Calculated properties

Pb4S2SeTe in P4mm, no. 99, +4.5% [100] uniaxial strain / HSE06 hybrid DFT / calculated bandgap energy: 0.25 eV
CaNiAg4 in P-6m2 / optPBE-vdW / average volume per atom: 20.0 Å^3/atom
ScLi2O2F in P-3m1, no. 164 / LAK / formation energy from the elements: -3.24 eV per atom
Cd4HgS2Te3 in R3m, no. 160 / r2SCAN meta-GGA / formation energy from the elements: -0.54 eV per atom
Hg2GeSnBi4 in I-4, no. 82 / DFT (PBEsol) / average volume per atom: 36.1 Å^3/atom
Zn3Ge in Pm-3m, no. 221 / r2SCAN+D3(BJ)+SOC / density of states within about 0.2 eV of the Fermi energy: 0.311 states/eV per atom
Al5P4Sb in Imm2, no. 44 / PET-MAD-S 1.6 (machine-learned potential) / Debye temperature derived from elastic moduli: 450.7 K
In4P3As in P3m1, no. 156 / GFN1-xTB (tight binding) / B_0: 64 GPa
Mo4Ta2Nb3 in P-3m1, no. 164 / r2SCAN meta-GGA (remark: doubtful) / density of states within about 0.2 eV of the Fermi energy: 0.690 states/eV per atom
MgSr2S3 in P-3m1, no. 164 / HSE06 hybrid DFT / calculated bandgap energy: 3.42 eV
InGe2NbO8 in I-4m2, no. 119 / DFT (PBEsol) (remark: without LO-TO splitting) / highest Γ-point phonon frequency: 880 cm^-1
GaHg2CuSe3S in Cm, no. 8 / PET-OMat-S (machine-learned potential) / Debye temperature derived from elastic moduli: 198.1 K
SnCaO3 in C2/m, no. 12 / PET-MAD-S 1.6 (machine-learned potential) / average volume per atom: 13.7 Å^3/atom; vs lab value: SnCaO3 (Pm-3m): volume 10.97 Å³/atom (diffraction)
As4O2Se3S in P1 / r2SCAN+D3(BJ) / harmonic mean of the directional hole effective masses: 0.319 m_0 / highest Gamma-point phonon wavenumber of the calculated cell: 738.2 cm^-1
PbCdGe2P4 in I-4, no. 82 / DFT (PBEsol) / formation energy from the elements: 0.08 eV per atom
PdRuHf2 in Fm-3m, no. 225 / optB88-vdW / average volume per atom: 17.7 Å^3/atom
β-GaN, -2.4% (001) biaxial strain, out-of-plane dimension fixed / DFT (PBEsol) / E(ε) − E(0): 18.31 meV atom⁻¹ / ⟨σ_∥⟩ (tension positive): -11.12 GPa
Ga6PtRhLa2 in Amm2, no. 38 / r2SCAN meta-GGA / density of states within about 0.4 eV of the Fermi energy: 0.491 states/eV per atom / modulus of rigidity (Hill average): 35.34 GPa / Young's modulus E in the Hill approximation: 94.29 GPa / highest Gamma-point phonon wavenumber of the calculated cell: 244.4 cm^-1 / enthalpy of mixing ΔH_mix from the I4mm end members LaPtGa3 and LaRhGa3: 2.108 meV atom⁻¹ / Poisson's ratio (Voigt–Reuss–Hill average): 0.334
Li3NbO4 in I-42m / DFT (PBEsol) / softest optical mode frequency at q = 0 (negative if unstable): 245.5 cm^-1 / relative permittivity ε_r (electronic contribution, averaged over directions): 3.230 / isotropically averaged refractive index n(λ → ∞): 1.797 / linear birefringence (e-ray index minus o-ray index): -0.013
AlInCuLiS4 in I-4, no. 82 / DFT (PBEsol) / elastic tensor component C33: 87.57 GPa / elastic tensor component C44: 30.98 GPa / highest Gamma-point phonon wavenumber of the calculated cell: 423.0 cm^-1 / Poisson's ratio (Voigt–Reuss–Hill average): 0.326 / polycrystalline longitudinal elastic wave velocity v_l: 5.128 km/s / transverse sound velocity v_t of the polycrystalline aggregate: 2.609 km/s
wurtzite BeO in P63mc / SG4 (remark: without LO-TO splitting) / highest Γ-point phonon frequency: 870 cm^-1; vs lab value: highest zone-centre phonon 1097 cm⁻¹ (bromellite, Raman)
epsilon-Bi2O3, under biaxial strain of -3% in the (100) plane / DD-r2SCANH / calculated minimum direct band gap: 3.650 eV; vs lab value: unstrained Bi2O3 (β, tetragonal, P-421c): band gap 2.58 eV
In5As3SO2 in Pmm2, no. 25 / r2SCAN meta-GGA / formation energy from the elements: -0.66 eV per atom
KAg2PS4 in I-42m / DFT-LDA (remark: doubtful: it includes the strain energy of another functional's geometry) / formation energy from the elements: -0.53 eV per atom
BiLi2Cs in Pmmn, no. 59 / HSE06 hybrid DFT / CBM effective mass: 0.16 m_0
Pt2CoFe3 in P4/mmm, no. 123 / r2SCAN meta-GGA (remark: without LO-TO splitting) / highest Γ-point phonon frequency: 274 cm^-1
B19 AuTi in Pmma, no. 51, under biaxial strain of -3% in the (100) plane / HSE06 hybrid DFT / calculated bandgap energy: 0.00 eV
Cr2NbC2 in R-3m, no. 166 / vdW-DF3-opt1 / average volume per atom: 10.4 Å^3/atom
K2NiF4-type Ca2SiO4, +1.6% [110] uniaxial strain / DFT (PBEsol) / average volume per atom: 10.6 Å^3/atom; vs lab value: unstrained Ca2SiO4 (P21/c): volume 14.02 Å³/atom (298 K, diffraction)
BaMgTe2 in Cmcm / HSE06 hybrid DFT / softest optical mode frequency at q = 0 (negative if unstable): -36.51 cm^-1
Al4In2P3Sb3 in P3m1, no. 156 / rMGGAC / CBM effective mass: 0.21 m_0
A15 SnMo3 in Pm-3n, no. 223 / PET-OMAD-S (machine-learned potential) / Poisson's ratio (Voigt–Reuss–Hill average): 0.283 / polycrystalline longitudinal elastic wave velocity v_l: 5.998 km/s / transverse sound velocity v_t of the polycrystalline aggregate: 3.298 km/s / Debye temperature derived from elastic moduli: 432.5 K